MACE-MPA-0 (machine-learned potential) run on lutetia (space group P6/mmm, No. 191) finished: volume = 17 Å³/atom [observed: Lu2O3 (I213): volume = 14.02 Å³/atom (diffraction)]
PBE run on Nd4Fe10ZnGe3 (space group R-3m, No. 166) finished: lattice constant a = 5.331 Å, lattice constant c = 36.54 Å
SevenNet-0 (machine-learned potential) run on CaMgAsI (space group Pmm2, No. 25) finished: lowest optical phonon at the zone centre (negative if imaginary) = 40.74 cm⁻¹
MACE-MPA-0 (machine-learned potential) run on TaSbO5 (space group P2/m, No. 10), ε_biax = +0.8% in the (001) plane finished: energy relative to the unstrained cell = 2.200 meV/atom, mean in-plane stress, positive in tension = 3.058 GPa
PBEsol run on layered perovskite Sr2RuO4 (space group I4/mmm), -2.25% biaxial strain in the (001) plane finished: volume = 13 Å³/atom [observed: unstrained Sr2RuO4 (I4/mmm): volume = 13.60 Å³/atom (diffraction)]
HSE06@PBE run on AlNbO4 (space group P-4m2), at 4 GPa finished: computed smallest direct gap = 4.290 eV
r²SCAN run on BaSrHf2O6 (space group Fm-3m, No. 225) finished: electron effective mass = 0.48 m_e
PW91 run on Pd4Ni3 (space group R-3m), no spin finished: computed band gap = 0.0 eV